Simulation summary

When Ba8Sn4S15 (space group #29) is calculated with r2SCAN+rVV10, the E_coh is 4.63 eV/atom.
When natrotantite (Na2Ta4O11) is calculated with B3LYP, the a-axis length is 6.265 Å and the unit-cell parameter c is 36.885 Å. Experimentally, it has a = 6.208, c = 36.659 Å (hexagonal).
We ran HSE06+D3 on orthorhombic gadolinium aluminate and found that its a-axis length is 5.249 Å, its b-axis length is 7.368 Å and its unit-cell parameter c is 5.199 Å. In experiments on it, a = 5.305, b = 7.449, c = 5.254 Å (295 K, diffraction, on the paper's own axes).
We ran DD-r2SCANH with spin-orbit coupling on rock salt calcium telluride (space group #225) (using the r2SCAN-rVV10 relaxed structure) and found that its calculated minimum direct band gap is 3.77 eV.